TiVSi₂ in Immm, No. 71 was studied in r²SCAN, where its lattice constant a equals 3.443 Å, its lattice constant b equals 4.259 Å, its lattice constant c equals 7.442 Å, its density equals 4.716 g/cm³, its mean distance to the nearest neighbour equals 2.527 Å and its mean distance from Si to its 12 nearest neighbours equals 2.700 Å.
Within rev-vdW-DF2, a 2D sheet of PbBr₂ (two layers, parallel, Br over a deeper Br) is found to have an ionization energy of 7.05 eV.
Within rev-vdW-DF2, a sheet of VTe2 (two layers, turned 180°, Te over Te) is found to have an ionization energy of 5.24 eV.
A sheet of Bi2SSe2 (two layers, turned 180°, Se over Bi) was studied in PBE+D3(BJ), where its electron affinity equals 5.04 eV.
A 2D sheet of GaS (two layers, turned 180°, S over a hollow) was studied in PBE+D4, where its electron affinity equals 3.85 eV.
Within PBEsol+D3, a 2D sheet of CdCl₂ (two layers, turned 180°, Cl over a deeper Cl) is found to have a computed smallest direct gap of 3.653 eV.
Within TPSS, Fe₂MnCoB₄ in Pm, No. 6 (2 + 2 superlattice) is found to have a density of states within about 0.4 eV of the Fermi level of 0.559 states/eV per atom, a spin polarisation near the Fermi level of -41.78 % and a largest spin moment on one atom of 1.845 μB.
Within PBEsol, Pb₄C₂SiGe in Pm, No. 6 (2 + 2 superlattice) is found to have a density of 8.182 g/cm³, a mean distance to the nearest neighbour of 2.400 Å, a lattice constant a of 8.309 Å, a lattice constant b of 4.038 Å, a lattice constant c of 11.55 Å and a β of the conventional cell of 92.71 °.
Within PBEsol, cubic perovskite SrTiO₃ is found to have a volume of 11.8 Å³ per atom. Experimentally, it has a volume of 11.91 Å³/atom (diffraction).
Within LDA, ZrTiN₂ in P3̄m1, No. 164 (2 + 2 superlattice) is found to have a density of states within about 0.4 eV of the Fermi level of 0.353 states/eV per atom.
In4AlGaSb6 in P3m1 (1 + 1 superlattice) was studied in PBE, where its density equals 5.181 g/cm³, its mean distance to the nearest neighbour equals 2.782 Å, its lattice constant a equals 4.598 Å, its lattice constant c equals 22.52 Å, its mean distance from Ga to its 4 nearest neighbours equals 2.755 Å and its mean distance from Al to its 4 nearest neighbours equals 2.754 Å.
VSnS₄ in P2/m, No. 10 was studied in PBE+D3(BJ), where its mean distance from S to its 3 nearest neighbours equals 2.477 Å.
Within PW91, Li₂NbBiO₆ in R3̄, No. 148 (1 + 1 superlattice) (remark: doubtful: it includes the strain energy of another functional's geometry) is found to have a formation energy of -1.90 eV per atom.
Within LDA, ZrTiCl₂F₂ in P3̄m1, No. 164 (2 + 2 superlattice) is found to have a computed band gap of 0.00 eV.
A sheet of VS2 (two layers, turned 180°, S over S) was studied in LDA, where its magnetic moment equals 0.00 μB per atom.
MoWS₃Se in P3m1, No. 156 (2 + 2 superlattice) was studied in GFN1-xTB (tight binding), where its hole mass (harmonic mean over directions) equals 0.794 m_e.
Within PBE+D3(BJ), a 2D sheet of PtSSe (two layers, parallel, Se over Se) is found to have a binding energy of the two layers of 0.552 J/m².
Within PET-OMAD-S (machine-learned potential), BaAl₂Ga₂ in Cmm2, No. 35 (2 + 2 superlattice) is found to have a volume of 22.2 Å³ per atom.
Within PET-OMat-S (machine-learned potential), L10 PdPt in P4/mmm (1 + 1 superlattice) is found to have a volume of 15.4 Å³ per atom.
Within PBE, Hf₂ZrCN₂ in P3m1, No. 156 is found to have a density of states within about 0.4 eV of the Fermi level of 0.267 states/eV per atom.
Within PET-OMat-S (machine-learned potential), CrNiAs in Pmm2 is found to have a formation energy of -0.08 eV per atom.
Within PBE, NaLiTaNbO₆ in R3, No. 146 (2 + 2 superlattice) is found to have a volume of 11.7 Å³ per atom.
Within PET-OMAD-S (machine-learned potential), TaNbSi₂C₄ in P3m1, No. 156 (2 + 2 superlattice) is found to have a formation energy of 0.09 eV per atom.
Within PBE, Fe₂CuNi in P4/mmm, No. 123 is found to have a magnetic moment of 1.49 μB per atom.